Compound	Symmetry	Functional	Volume [A^3/atom]	lab value
cubic W	Pm3̄n	DFT-PBE	16	volume 16.42 Å³/atom (diffraction)
trigonal Ba₂P	P3̄m1	r²SCAN+rVV10	50	-